Simulation summary

tetragonal TiNbNi2Si4 (P4mm), gallium-on-silicon substitution (Ga_Si) (site 2 of 3), on 1 of 16 sublattice sites by DFT-PBEsol → a 3.558 Å, cell length c 8.425 Å, average distance from the dopant site to its 4 nearest neighbors 2.403 Å, change in average atomic volume 0.378 %
orthorhombic PbVO3Cl (Pnma) by DFT-r2SCAN → a 10.19 Å, unit cell dimension b 5.273 Å, cell length c 7.186 Å, density 5.874 g/cm³, mean nearest-neighbour (NN) spacing 2.025 Å, shortest interatomic distance 1.607 Å [measured: a = 10.058, b = 5.289, c = 7.187 Å (single crystal, 298 K, single-crystal X-ray diffraction, on the paper's own axes)]
tetragonal ScTiCu4Al2 (P4/mmm) by DFT-r2SCAN → a 4.283 Å, cell length c 6.086 Å
trigonal Zr2Pt2Se7Te (P3m1), tantalum-on-zirconium substitution (Ta_Zr) (site 1 of 2), on 1 of 6 sublattice sites by r2SCAN+D3(BJ) → a 3.761 Å, cell length c 23.33 Å, average distance from the dopant site to its 6 nearest neighbors 2.617 Å, change in average atomic volume -0.441 %
gamma-Nb4N3 (I4/mmm), lead-on-niobium substitution (Pb_Nb) (5-fold site), on 1 of 20 sublattice sites by DFT-r2SCAN → a 4.435 Å, cell length c 8.640 Å, average distance from the dopant site to its 5 nearest neighbors 2.519 Å, change in average atomic volume 2.091 %
α-SrSiO3, antimony-on-silicon substitution (Sb_Si) (site 2 of 2), on 1 of 6 sublattice sites by DFT-r2SCAN → a 12.31 Å, unit cell dimension b 7.158 Å, cell length c 11.14 Å, average distance from the dopant site to its 4 nearest neighbors 1.961 Å, change in average atomic volume 2.411 %
trigonal PtPd3Te8 (P-3m1) by DFT-r2SCAN → a 4.061 Å, cell length c 21.25 Å
GeS2 (P42/nmc), Mo substituting for Ge, 1 in 8 by HSE06+D3 → a 3.512 Å, cell length c 11.31 Å, average distance from the dopant site to its 4 nearest neighbors 2.216 Å, change in average atomic volume 1.028 %
rhombohedral TiMoC (R3m), nitrogen-on-carbon substitution (N_C) (site 2 of 2), on 1 of 8 sublattice sites by DFT-r2SCAN → a 5.957 Å, cell length c 14.71 Å, average distance from the dopant site to its 6 nearest neighbors 2.108 Å, change in average atomic volume -0.710 %
In3P2Sb (Cm), Ga substituting for In (site 1 of 6), 1 in 18 by DFT-r2SCAN → a 14.34 Å, unit cell dimension b 4.298 Å, cell length c 12.23 Å, average distance from the dopant site to its 4 nearest neighbors 2.512 Å, change in average atomic volume -1.192 %
monoclinic LaInO3 (P2_1/m) by DFT-r2SCAN → a 6.134 Å, unit cell dimension b 4.114 Å, cell length c 6.700 Å
rhombohedral MgCd6Te7 (R3m), vanadium-on-cadmium substitution (site 1 of 6), on 1 of 18 sublattice sites by DFT-r2SCAN → a 4.622 Å, cell length c 79.24 Å, average distance from the dopant site to its 4 nearest neighbors 2.762 Å, change in average atomic volume -0.509 %